Pd₃V (space group Pm3̄m, cubic) (+2.4% equibiaxial strain in (111), other strain components zero) was studied in GGA-PBEsol (remark: not the ground state), where its magnetization M equals 0.31 μB/atom.
Within PBEsol+SOC, NiO (space group R-3m) (-3% uniaxial strain along [1-100], other dimensions held) is found to have a magnetization M of 0.00 μB/atom.
Ca2Co3Au (space group R-3m) (+2% biaxial strain in the (10-10) plane) was studied in HISS, where its magnetization M equals 0.83 μB/atom.
Fe3Sn (space group Immm) was studied in GGA-PBEsol, where its magnetization M equals 1.54 μB/atom. Measurements on Fe3Sn (P63/mmc) find a net moment of 1.7 μB/atom (at 2 K, by SQUID magnetometry, on a single crystal).